SevenNet-0+D3(BJ) (machine-learned potential) gives NaBiZr₂O₆ (space group P4/mmm) a volume of 14.1 Å³ per atom.
r²SCAN predicts that In₃Ag₅O₄ (space group C2/m) (remark: doubtful: it relaxed to a cell whose proportions differ from the given one's by over 8%) has a volume of 19.2 Å³ per atom.
GGA-PBEsol predicts that In₂AlGaAs₄ (space group P3m1) (at 6 GPa) has a volume of 23.5 Å³ per atom.
GGA-PBE predicts that titanium orthosilicate (space group R3̄m) has a volume of 20.6 Å³ per atom.
GGA-PBEsol predicts that SrVBi₂ (space group I4/mmm) (-1.5% biaxial strain in the (001) plane) has a volume of 28.6 Å³ per atom.
PET-MAD-S 1.6 (machine-learned potential) predicts that TaSbO₅ (space group Cmcm) has a volume of 18.1 Å³ per atom.
DFT-LDA gives Ga₇Sb₆As (space group R3m) a volume of 27.0 Å³ per atom.
GGA-PBE predicts that Cd₂HgS₂Se (space group P3m1) has a volume of 27.5 Å³ per atom.
PET-MAD-S 1.6 (machine-learned potential) predicts that InGaSb₂ (space group P3m1) has a volume of 32.0 Å³ per atom.
rSCAN predicts that anatase titanium dioxide (space group I4₁/amd) (at 9 GPa) has a volume of 10.9 Å³ per atom. In the lab, TiO2 (I41/amd) at ambient pressure shows a volume of 11.36 Å³/atom (diffraction).
GGA-PBEsol gives SrAl₂HfO₆ (space group P4/mmm) (at 5 GPa) a volume of 9.7 Å³ per atom.
GGA-PBEsol predicts that ThFe₂ (space group Fd3̄m) (at 9 GPa) has a volume of 14.8 Å³ per atom. When ThFe2 (I4/mmm) at ambient pressure is measured, the volume is 26.69 Å³/atom (diffraction).
SevenNet-l3i5 (machine-learned potential) predicts that Pb₂TiVO₆ (space group P4/mmm) has a volume of 12.3 Å³ per atom.
GGA-PBEsol predicts that In₃GaN₄ (space group C2/m) (+1.6% biaxial strain in the (001) plane) has a volume of 12.1 Å³ per atom.
GFN1-xTB (tight binding) gives YInGa4N6 (space group Cm) (+2.4% biaxial strain in the (010) plane) a volume of 13.0 Å³ per atom.
GGA-PBE predicts that GeSi₂C₃ (space group P3m1) has a volume of 11.1 Å³ per atom.
MACE-MPA-0 (machine-learned potential) gives Al₂Ga₂SiO₈ (space group C2/m) a volume of 10.2 Å³ per atom.
GGA-PBE gives WTiO₄ (space group P2₁/c) (-2% uniaxial strain along [100]) a volume of 11.1 Å³ per atom.
GGA-PBEsol gives Cd₂WGeO₆ (space group R3) a volume of 13.4 Å³ per atom.
PET-MAD-S 1.6 (machine-learned potential) gives Al₄ZrC₄ (space group P3̄m1) (+2% uniaxial strain along [1-100]) a volume of 12.0 Å³ per atom.
PET-MAD-S 1.6 (machine-learned potential) predicts that Ga₄AlP₅ (space group I4̄m2) has a volume of 20.3 Å³ per atom.
GFN1-xTB (tight binding) gives CoNi₃Si₄ (space group Pm) (+3% biaxial strain in the (010) plane) a volume of 13.5 Å³ per atom.
GGA-PBE gives lanthanum gallate (space group Pm3̄m) a volume of 12.0 Å³ per atom. When LaGaO3 (Pnma) is measured, the volume is 11.78 Å³/atom (diffraction).
GGA-PBEsol gives VRh₃ (space group Pm3̄m) a volume of 13.2 Å³ per atom. In experiments on it, the volume is 13.66 Å³/atom (diffraction).
MACE-MPA-0+D3(BJ) (machine-learned potential) gives Zn₂SeTe (space group P4̄m2) a volume of 25.6 Å³ per atom.
GGA-PBEsol gives Ge₂HfN₄ (space group Pm) a volume of 13.6 Å³ per atom.
DFT-LDA gives Sn₂Ge₅Pb (space group P3m1) a volume of 27.6 Å³ per atom.
DFT-LDA predicts that Mg₂Cd (space group Fm3̄m) has a volume of 24.3 Å³ per atom.
r²SCAN gives TiTaNbC₃ (space group I4mm) a volume of 10.9 Å³ per atom.
GGA-PBE predicts that LiPSe₂ (space group Cc) (+0.8% biaxial strain in the (100) plane) has a volume of 22.3 Å³ per atom.
MACE-MPA-0 (machine-learned potential) gives TiZrO₄ (space group Cmmm) (at 5 GPa) a volume of 11.7 Å³ per atom.
LAK gives O3-sodium cobalt oxide a volume of 9.5 Å³ per atom.